Simulation summary

Formula  Space group  Theory  Remark  Result  observed
Cr7Au3O12  No. 162  r2SCAN+U  -  largest atomic moment 2.44 μB; magnetisation 0.00 T; lead of parallel spins over the best other order -36 meV per magnetic atom  -
Ti2GdTlO6  No. 31  r²SCAN  the magnetic order is undecided  largest atomic moment 6.89 μB; magnetisation 0.68 T; lead of parallel spins over the best other order 0.0 meV per magnetic atom  -
Cu3Mn  No. 123  r²SCAN  -  largest atomic moment 3.79 μB; magnetisation 0.00 T; size of the spin polarisation at Fermi level 0.00 %; lead of parallel spins over the best other order -118 meV per magnetic atom  -
Na2CrO2  P-3m1  r²SCAN  -  largest atomic moment 2.45 μB; magnetisation 0.00 T; size of the spin polarisation at Fermi level 0.00 %; lead of parallel spins over the best other order -13 meV per magnetic atom  -
Tl2RuO4  Pnma  r2SCAN+U  -  largest atomic moment 0.78 μB; magnetisation 0.00 T; lead of parallel spins over the best other order -8 meV per magnetic atom  -
Cs5NiO2(O2)2  P1  r2SCAN+U  the magnetic order is undecided  largest atomic moment 0.84 μB; magnetisation 0.04 T; lead of parallel spins over the best other order 0.0 meV per magnetic atom  -
NiCoFe4  No. 123  r²SCAN  -  largest atomic moment 3.00 μB; magnetisation 2.37 T; size of the spin polarisation at Fermi level 68 %; lead of parallel spins over the best other order 32 meV per magnetic atom  -
V3HfO8  No. 7  r2SCAN+U  -  largest atomic moment 0.84 μB; magnetisation 0.29 T; lead of parallel spins over the best other order 1 meV per magnetic atom  -
FeF4  No. 88  HSE06  -  largest atomic moment 3.13 μB; magnetisation 0.00 T; lead of parallel spins over the best other order -16 meV per magnetic atom  -
PdFe  No. 123  r²SCAN  -  largest atomic moment 3.42 μB; magnetisation 1.42 T; size of the spin polarisation at Fermi level 63 %; lead of parallel spins over the best other order 6 meV per magnetic atom  PdFe (L1_0, P4/mmm): saturation magnetisation 1.382 T (298 K); PdFe (alloy, Fm-3m): ordered moment 2.85 μB (for Fe)
Fe12O13  No. 2  r2SCAN+U  -  largest atomic moment 3.90 μB; magnetisation 0.00 T; lead of parallel spins over the best other order -45 meV per magnetic atom  -
AlGe2N4  No. 122  r²SCAN  the magnetic order is undecided  largest atomic moment 0.21 μB; magnetisation 0.15 T; size of the spin polarisation at Fermi level 100 %; lead of parallel spins over the best other order 3 meV per magnetic atom  -
AlTi4SiN2  No. 38  r²SCAN  the magnetic order is undecided  largest atomic moment 0.17 μB; magnetisation 0.00 T; size of the spin polarisation at Fermi level 0.00 %; lead of parallel spins over the best other order -1 meV per magnetic atom  -
Mn3LiTe4  No. 221  r²SCAN  -  largest atomic moment 4.46 μB; magnetisation 0.84 T; size of the spin polarisation at Fermi level 100 %; lead of parallel spins over the best other order 12 meV per magnetic atom  -
V2NbO6  No. 7  r2SCAN+U  -  largest atomic moment 1.41 μB; magnetisation 0.36 T; lead of parallel spins over the best other order 5 meV per magnetic atom  -
VNb2O4  No. 1  r2SCAN+U  the magnetic order is undecided  largest atomic moment 2.10 μB; magnetisation 0.04 T; lead of parallel spins over the best other order -41 meV per magnetic atom  -
VCsSe2  No. 15  r²SCAN  the magnetic order is undecided  largest atomic moment 1.85 μB; magnetisation 0.18 T; lead of parallel spins over the best other order 0.0 meV per magnetic atom  -
BeCo2Fe  No. 123  r²SCAN  -  largest atomic moment 2.95 μB; magnetisation 0.00 T; size of the spin polarisation at Fermi level 0.00 %; lead of parallel spins over the best other order -7 meV per magnetic atom  -
AlCrB2O6  No. 148  r2SCAN+U  the magnetic order is undecided  largest atomic moment 2.49 μB; magnetisation 0.42 T; lead of parallel spins over the best other order 0.0 meV per magnetic atom  -
MnSiN2  Pmc21  r²SCAN  -  largest atomic moment 3.75 μB; magnetisation 0.00 T; lead of parallel spins over the best other order -369 meV per magnetic atom  -
Fe3YCa2O9  No. 14  r2SCAN+U  -  largest atomic moment 3.78 μB; magnetisation 0.00 T; lead of parallel spins over the best other order -30 meV per magnetic atom  -
PbCu2Ge2O7  Cmcm  r2SCAN+U  -  largest atomic moment 0.68 μB; magnetisation 0.00 T; lead of parallel spins over the best other order -22 meV per magnetic atom  -
NbSc  No. 221  r²SCAN  -  largest atomic moment 1.64 μB; magnetisation 0.00 T; size of the spin polarisation at Fermi level 0.00 %; lead of parallel spins over the best other order -271 meV per magnetic atom  -
Nb2O3F3  No. 199  r²SCAN  -  largest atomic moment 0.25 μB; magnetisation 0.09 T; size of the spin polarisation at Fermi level 92 %; lead of parallel spins over the best other order 19 meV per magnetic atom  -
VNbLi2S4  No. 51  r2SCAN+rVV10  -  largest atomic moment 1.13 μB; magnetisation 0.00 T; lead of parallel spins over the best other order -67 meV per magnetic atom  -
Be8EuAs2P4  No. 71  r2SCAN+rVV10  the magnetic order is undecided  largest atomic moment 6.89 μB; magnetisation 0.37 T; lead of parallel spins over the best other order 0.0 meV per magnetic atom  -
CrCaP2O7  No. 9  r2SCAN+U  the magnetic order is undecided  largest atomic moment 3.14 μB; magnetisation 0.34 T; lead of parallel spins over the best other order 0.0 meV per magnetic atom  -
Ru2ScGe2  No. 57  r²SCAN  -  largest atomic moment 0.78 μB; magnetisation 0.00 T; size of the spin polarisation at Fermi level 0.00 %; lead of parallel spins over the best other order -5 meV per magnetic atom  -
GdOBr  P4/nmm  r2SCAN+rVV10  -  largest atomic moment 6.85 μB; magnetisation 0.00 T; lead of parallel spins over the best other order -5 meV per magnetic atom  -
AlFe3Zr2  No. 166  revTPSS  -  largest atomic moment 1.63 μB; magnetisation 0.50 T; size of the spin polarisation at Fermi level 13 %; lead of parallel spins over the best other order 12 meV per magnetic atom  -
V2Cu2Tl3O8  No. 2  r2SCAN+U  -  largest atomic moment 0.69 μB; magnetisation 0.00 T; lead of parallel spins over the best other order -1 meV per magnetic atom  -
Fe4VTiGe2  No. 166  r²SCAN  -  largest atomic moment 1.79 μB; magnetisation 0.00 T; size of the spin polarisation at Fermi level 0.00 %; lead of parallel spins over the best other order -73 meV per magnetic atom  -